Calculated properties

Crystal; Space group; Case; experiment; Method; ΔE_f [eV per atom]
HfSe3; P21/m; -; -; r2SCAN+rVV10; -1.17
Mo4O11; Pnma; -; Mo4O11 (phase not stated): formation enthalpy = -2807 kJ/mol, or -1.94 eV/atom; HSE06; -1.92
Ca2Mg3Al; P63/mmc; -; -; r2SCAN+rVV10; -0.18
Ti6Pd7Al16; Fm-3m; -; -; r2SCAN+rVV10; -0.67
luzonite-type InGa3P4; P-43m; -; -; r2SCAN; -0.46
SiSe; Cmc21; -; -; r2SCAN+rVV10; -0.33
Er2CoGe6; Cmce; -; -; r2SCAN+rVV10; -0.56
pararammelsbergite (NiAs2); -; -; -; r2SCAN; -0.28
Ca24Co5GaO36; P-3; -; -; r2SCAN+U; -2.70
Mg24CdZn7Te32; P-43m; -; -; HSEsol; -0.90
Y2Cu3Si; P2_1/m; -; -; r2SCAN; -0.46
TiGe; P213; no spin; -; r2SCAN; -0.46
Zn2TeSe; I-42d; -; -; HSE06+D3; -0.67
ScPtGe; Pnma; -; -; r2SCAN+rVV10; -1.15
Ca3Pt2Ga; Fd-3m; -; -; PBEsol; -0.68
SnSi53; F-43m; -; -; HSE06; 0.01
LaNiSn; Pnma; -; -; r2SCAN+rVV10; -0.67
alpha-AgSO4; C2/c; -; -; r2SCAN+rVV10; -1.05
Nb7Te6; P-1; -; -; r2SCAN; -0.48
Mn2Co; I4/mmm; -; -; r2SCAN; -0.23
Li5NbO5; C2/c; -; -; r2SCAN; -2.44
DyH2; Fm-3m; -; formation enthalpy = -52.7 kcal/mol (from dissociation pressures); r2SCAN; -0.81
Cu3Au-type MnPt3; -; -; -; r2SCAN; -0.52
InGaBi2; I-42d; -; -; r2SCAN+rVV10; -0.01
Sc2O; P-3m1; -; -; r2SCAN; -2.11
ErCrF6; P312; -; -; r2SCAN+U; -3.75
spiroffite-type Co2Te3O8; -; -; formation enthalpy = -1514 kJ/mol (powder, 298.15 K, acid-solution calorimetry in 5 N HCl); r2SCAN+rVV10; -1.18
Rb3GaSe3; C2/m; -; -; r2SCAN+rVV10; -1.26
LiCdAsO4; Cmcm; -; -; r2SCAN+rVV10; -1.71
YTa2N4; Cmcm; -; -; PBEsol; -1.49
Sc2RhGa; Fm-3m; -; -; r2SCAN+rVV10; -0.82
MnOCl; P2_1/m; -; -; r2SCAN+rVV10; -1.82